crystal & symmetry & case & functional & remark & result & experimental value \\
\hline
MgCd3S2Se2 & Amm2 & neutral Se-on-S antisite (next to 4 Cd), 32-atom cell & DFT-HSE06 & - & calculated largest E$_g$ near the Fermi energy 2.095 eV; calculated ε(lowest unoccupied) − ε(highest occupied) 2.095 eV & - \\
FrKCl$_2$ & R$\bar{3}$m, rhombohedral & Ba-on-K substitution, 1 out of 7 & r2SCAN+rVV10 & doubtful: the moment doesn't fit the electron count, so bands are partly filled on this k-mesh & calculated largest E$_g$ near the Fermi energy 4.824 eV; calculated ε(lowest unoccupied) − ε(highest occupied) 0.000 eV & - \\
ordered WS$_{1.5}$Te$_{0.5}$ & - & 2D form & r2SCAN+rVV10 & - & calculated largest E$_g$ near the Fermi energy 1.701 eV; calculated ε(lowest unoccupied) − ε(highest occupied) 1.701 eV & - \\
Ag$_3$TaSSe$_3$ & R3m, rhombohedral & Mg-on-Ag substitution, 1 out of 12 & DD-RSH-CAM & - & calculated largest E$_g$ near the Fermi energy 1.499 eV; calculated ε(lowest unoccupied) − ε(highest occupied) 1.466 eV; total magnetization of the cell 1 μ_B; largest atomic spin magnetic moment 0.458 μ_B & - \\
ordered Mg$_{0.25}$Cd$_{0.75}$S$_{0.75}$Te$_{0.25}$ & Cm, monoclinic & neutral missing Cd atom (site 5 of 6), 32-site supercell & TASK & - & calculated largest E$_g$ near the Fermi energy 2.393 eV; calculated ε(lowest unoccupied) − ε(highest occupied) 0.000 eV & - \\
Zn$_6$SeTe$_5$ & Pm, monoclinic & neutral missing Te atom (site 1 of 5), 24-site supercell & DFT-HSE06 & - & calculated largest E$_g$ near the Fermi energy 1.280 eV; calculated ε(lowest unoccupied) − ε(highest occupied) 1.280 eV & - \\
Mg2SiO4 & Fd-3m & Te substituting for Mg, 1 in 8 & DFT-HSE06 & - & calculated largest E$_g$ near the Fermi energy 3.911 eV; calculated ε(lowest unoccupied) − ε(highest occupied) 3.911 eV & undoped Mg2SiO4 (forsterite, Pnma): optical gap = 7.5 eV (single crystal, onset of absorption, possibly excitonic, band gap may be higher, optical transmission) \\
CaPdO$_3$ & Cmcm, orthorhombic & - & SCAN+rVV10 & - & calculated largest E$_g$ near the Fermi energy 1.230 eV; calculated ε(lowest unoccupied) − ε(highest occupied) 1.230 eV & - \\
NaZr$_2$VF$_{11}$ & C2/m, monoclinic & Mo-on-vanadium substitution, 1 out of 4 & DFT-HSE06 & - & calculated largest E$_g$ near the Fermi energy 1.251 eV; calculated ε(lowest unoccupied) − ε(highest occupied) 1.251 eV; total magnetization of the cell 11 μ_B; largest atomic spin magnetic moment 2.460 μ_B & - \\
CdCN$_2$ & R$\bar{3}$m, rhombohedral & Zn-on-Cd substitution, 1 out of 8 & r2SCANh & - & calculated largest E$_g$ near the Fermi energy 3.329 eV; calculated ε(lowest unoccupied) − ε(highest occupied) 3.329 eV & - \\
Cd$_4$Zn$_2$S$_3$Te$_3$ & P1, triclinic & Bi-on-Cd substitution (site 3 of 4), 1 out of 8 & DFT-r2SCAN & - & calculated largest E$_g$ near the Fermi energy 0.774 eV; calculated ε(lowest unoccupied) − ε(highest occupied) 0.000 eV & - \\
Cs$_2$GeP$_2$ & Ibam, orthorhombic & neutral O interstitial, 30-site supercell & DFT-r2SCAN & - & calculated largest E$_g$ near the Fermi energy 1.518 eV; calculated ε(lowest unoccupied) − ε(highest occupied) 1.518 eV & - \\
Rb2CdZnF6 & Fm-3m & Hg substituting for Cd, 1 in 4 & DFT-HSE06 & - & calculated largest E$_g$ near the Fermi energy 4.633 eV; calculated ε(lowest unoccupied) − ε(highest occupied) 4.633 eV & - \\
Sb$_2$AsS$_2$ & C2/m, monoclinic & - & evGW0@r2SCAN & - & calculated largest E$_g$ near the Fermi energy 0.697 eV; calculated ε(lowest unoccupied) − ε(highest occupied) 0.697 eV & - \\
LaLuO$_3$ & R$\bar{3}$, rhombohedral & - & PBE0-1/3 & - & calculated largest E$_g$ near the Fermi energy 6.919 eV; calculated ε(lowest unoccupied) − ε(highest occupied) 6.919 eV & LaLuO3 (Pnma): optical gap = 5.6 eV (at an unstated temperature, on a single crystal) \\
CsNO$_2$ & P3$_1$21, trigonal & - & DFT-r2SCAN & - & calculated largest E$_g$ near the Fermi energy 2.796 eV; calculated ε(lowest unoccupied) − ε(highest occupied) 2.796 eV & - \\